| Formula | Space group | Case | Method | Remark | Result | observed |
|---|---|---|---|---|---|---|
| K₂BiFeO₆ | Fm-3m, no. 225 | - | r2SCAN | - | net spin moment 0.41 μB per atom | - |
| CsPb₂InSe₆ | P1, no. 1 | - | HSEsol | - | calculated band gap E_g 1.38 eV | - |
| ZrIrAl | P-62m, no. 189 | - | r2SCAN | - | net spin moment 0.00 μB per atom | - |
| LiScIn₂Cl₆ | Fm-3m, no. 225 | - | HSE06 | - | calculated band gap E_g 4.19 eV | - |
| Cs₂TaOF₅ | I4mm, no. 107 | - | r2SCAN+rVV10 | - | ΔH_f -3.35 eV per atom | - |
| LiAlSi | Pnma, no. 62 | - | LAK | - | ΔH_f -0.15 eV per atom | - |
| LaIrSi3 | I4mm | - | PBE | - | density 7.54 g/cm3; signed distance to the hull of all other phases (positive above) -82 meV/atom; cohesive energy (E_coh) 5.90 eV per atom; DOS at E_F 0.33 per eV per atom | - |
| BaPbTi₂O₆ | P4mm, no. 99 | - | r2SCAN | - | density 6.85 g/cm3; signed distance to the hull of all other phases (positive above) 6 meV/atom; cohesive energy (E_coh) 6.10 eV per atom | - |
| cubic PbHfO3 | Pm-3m | - | r2SCAN | - | bulk elastic modulus 179 GPa | PbHfO3 (orthorhombic perovskite, Pbam): bulk modulus 142 GPa |
| Li₆OS₂ | Fm-3m, no. 225 | - | PBE | - | density 1.69 g/cm3; signed distance to the hull of all other phases (positive above) 183 meV/atom; cohesive energy (E_coh) 3.43 eV per atom | - |
| LiBiO2 | Fdd2 | - | r2SCAN+rVV10 | - | V/N 13.6 Å³ per atom | LiBiO2 (Ibam): volume 14.51 Å³/atom (diffraction) |
| ScMgAlH₈ | P2, no. 3 | - | r2SCAN | - | V/N 9.2 Å³ per atom | - |
| PdPt₃Se₄ | Cmmm, no. 65 | - | r2SCAN+rVV10 | - | V/N 21.4 Å³ per atom | - |
| SrMg | Pm-3m, no. 221 | - | PBE | - | V/N 36.7 Å³ per atom | - |
| Rb₃Ca₂F₇ | I4/mmm, no. 139 | - | HSE06 | - | calculated smallest direct gap 8.29 eV | - |
| LiCoFeO₃ | C2/m, no. 12 | - | r2SCAN+U | - | ΔH_f -1.70 eV per atom | - |
| KMnSn₃O₈ | Cm, no. 8 | - | r2SCAN+U | the magnetic order is undecided | maximum magnetic moment on an individual atom 3.34 Bohr magnetons; saturation magnetization 0.27 T; min(E_non-FM) − E_FM 0.0 meV per magnetic atom | - |
| Heusler AgAuZn₂ | - | - | PBE | - | density 11.23 g/cm3; signed distance to the hull of all other phases (positive above) -13 meV/atom; cohesive energy (E_coh) 2.10 eV per atom; DOS at E_F 0.25 per eV per atom | - |
| SiBO₃F | P2₁, no. 4 | - | HSE06 | - | calculated smallest direct gap 8.76 eV | - |
| Mn₂Pt₃(CN)₆ | C2/m, no. 12 | - | r2SCAN | - | net spin moment 0.00 μB per atom | - |
| FeNiSi₄ | R-3m, no. 166 | NM calculation | PBE | - | density 4.80 g/cm3; cohesive energy (E_coh) 5.02 eV per atom; DOS at E_F 0.44 per eV per atom | - |
| RaCd2P2 | I4/mmm | - | r2SCAN+rVV10 | - | net spin moment 0.00 μB per atom | - |
| MgZr₂In₇ | P4/m, no. 83 | - | r2SCAN | - | net spin moment 0.00 μB per atom | - |
| LaMgBi | I4/mmm, no. 139 | - | r2SCAN+rVV10 | - | net spin moment 0.00 μB per atom | - |